DFT results

[r2SCAN meta-GGA] ZnHf2O5 in Cmcm: bulk elastic modulus = 167 GPa
[r2SCAN meta-GGA] MnAl6 in Cmcm: bulk elastic modulus = 91 GPa
[r2SCAN meta-GGA] ZnAl2S4 in P1: bulk elastic modulus = 20 GPa
[r2SCAN+rVV10] orthorhombic MnGeTe2 in Pmn2_1: bulk elastic modulus = 21 GPa
[r2SCAN meta-GGA] cubic thulium antimonide in Fm-3m: bulk elastic modulus = 67 GPa
[r2SCAN meta-GGA] TiMnFe4 in F-43m: bulk elastic modulus = 155 GPa
[r2SCAN+U] monoclinic MgAl4V3B4O16 in P2_1/m: bulk elastic modulus = 187 GPa
[r2SCAN meta-GGA] cubic Sc2Fe3Co in P4_332: bulk elastic modulus = 127 GPa
[r2SCAN meta-GGA] cubic VPd6Sb in Fm-3m: bulk elastic modulus = 172 GPa
[r2SCAN meta-GGA] cubic Zn4B6O13 in I-43m: bulk elastic modulus = 200 GPa [experiment: bulk modulus = 196 GPa (from ultrasonic elastic constants)]
[r2SCAN+D4] half-Heusler yttrium platinum bismuthide: bulk elastic modulus = 100 GPa
[r2SCAN+U] monoclinic FeAlVO5 in C2/c: bulk elastic modulus = 176 GPa
[r2SCAN meta-GGA] rhombohedral MnFe2Co2 in R-3m: bulk elastic modulus = 179 GPa
[r2SCAN meta-GGA] MgGeO3 in R3c: bulk elastic modulus = 206 GPa [experiment: bulk modulus = 213 GPa (powder, X-ray diffraction in a diamond-anvil cell to 10 GPa)]
[r2SCAN+rVV10] tetragonal Be4P2S in I-4m2: bulk elastic modulus = 98 GPa
[r2SCAN meta-GGA] orthorhombic V9InSn2 in Cmcm: bulk elastic modulus = 119 GPa
[r2SCAN meta-GGA] monoclinic NaCaFe2Te4 in P2/m: bulk elastic modulus = 44 GPa
[r2SCAN meta-GGA] Na3PbTi2(CN2)6 in P-31m: bulk elastic modulus = 74 GPa
[r2SCAN meta-GGA] cubic PtCu22Au4 in F-43m: bulk elastic modulus = 163 GPa
[r2SCAN+U] monoclinic Li2Zn4Co2Mn3TiO16 in P2_1: bulk elastic modulus = 169 GPa
[r2SCAN meta-GGA] hexagonal Ba2CrRuO6 in P6_3mc: bulk elastic modulus = 125 GPa
[r2SCAN meta-GGA] tetragonal TiWB2 in I4_1md: bulk elastic modulus = 295 GPa
[r2SCAN meta-GGA] NiPdSi in P4/nmm: bulk elastic modulus = 179 GPa
[r2SCAN+U] double perovskite strontium iron tungstate: bulk elastic modulus = 143 GPa